First-principles data

intermetallic Zn3Bi2 [Pn-3m], pressurized to 3 GPa / GGA-PBE (remark: doubtful) / average DOS within approximately ±0.2 eV of the Fermi level 0.252 states/eV per atom
tetragonal SrC2 / GGA-PBE / mass density 3.213 g/cm^3 / mean nearest-neighbour distance 1.765 Å / unit cell dimension a 4.118 Å / cell parameter along the c axis 6.806 Å / average Sr-site bond length (10 nearest neighbors) 2.938 Å; vs lab value: density 3.19 g/cm³ (pycnometry), a = 4.12, c = 6.72 Å (CaC2 type)
intermetallic CePd2Ga2 [P4/nmm], +0.75% isotropic strain within the (110) plane / GGA-PBEsol (remark: doubtful: the average over energy may be far from the value at the Fermi level itself, and can even change the other way) / average DOS within approximately ±0.2 eV of the Fermi level 1.605 states/eV per atom
K2SiF6 [Fm-3m], -0.5% isotropic strain within the (111) plane / GGA-PBE / computed VBM–CBM gap 8.19 eV; vs lab value: unstrained K2SiF6 (Fm-3m): optical gap 9.6 eV (powder, 7.3 K, exciton peak in synchrotron VUV luminescence excitation spectrum)
Sc2GeSiO7 [Cm], -1.5% isotropic strain within the (001) plane / MACE-MPA-0+D3(BJ) (machine-learned potential) / energy difference ΔE with respect to the unstrained lattice 3.091 meV per atom / mean biaxial stress (tension positive) -2.742 GPa
Cs3CdBr5 [I4/mcm], on the lattice of Cs3ZnBr5 / r²SCAN (remark: doubtful) / harmonic mean of the directional hole effective masses 2.341 mₑ
Co4GeSi3 [R3], uniaxially strained by +1% along [11-20] / GGA-PBE / cell parameter along the c axis 7.797 Å / mass density 7.165 g/cm^3 / mean nearest-neighbour distance 2.337 Å / shortest Co nearest-neighbour distance 2.321 Å / maximum first-shell Co–neighbour separation r_max 2.816 Å / average Poisson strain -0.273 %
Zr2N2S [P63/mmc], sheared by +1.5% between the [1-100] and [11-20] axes / GGA-PBEsol / computed VBM–CBM gap 0.54 eV; vs lab value: Zr2N2S (P63/mmc): optical gap 2.9 eV (film, nanostructure, 99 nm, ellipsometry)
silver aluminum vanadium oxide (Ag4AlVO6) [F222], +3% strain along the [010] axis, no transverse cell relaxation / GGA-PBE / mean nearest-neighbour distance 1.987 Å / shortest V nearest-neighbour distance 1.831 Å / maximum first-shell V–neighbour separation r_max 2.053 Å
intermetallic PdAu2In3 [Cmmm], -2% isotropic strain within the (100) plane / PET-OMAD-S (machine-learned potential) (remark: doubtful: it relaxed to a cell whose proportions differ from the given one's by over 8%) / mean atomic volume 20.1 Å³/atom
GeSi3C4 [Pmm2], -1% isotropic strain within the (001) plane / r²SCAN+rVV10 / maximum first-shell C–neighbour separation r_max 1.681 Å / strain perpendicular to the (001) plane -0.137 %
zinc-blende TiC / GGA-PBEsol / unit cell dimension a 4.685 Å / mass density 3.867 g/cm^3 / mean nearest-neighbour distance 2.029 Å; vs lab value: TiC (NaCl type, Fm-3m): density 4.938 g/cm³ (X-ray density)